Benchmark for CaB2H8 (P42/m)

Lattice constant c
- calculated, DFT (r2SCAN): 4.374 Å
- calculated, hybrid DFT (HSE06): 4.359 Å
- calculated, DFT (PBEsol): 4.311 Å
- experiment: 4.366 Å (β)
- experiment: 4.32 Å (powder, synchrotron X-ray diffraction)

Lattice constant a
- calculated, DFT (r2SCAN): 6.655 Å
- calculated, DFT (PBEsol): 6.561 Å
- calculated, hybrid DFT (HSE06): 6.814 Å
- experiment: 6.947 Å (β)
- experiment: 6.88 Å (powder, synchrotron X-ray diffraction)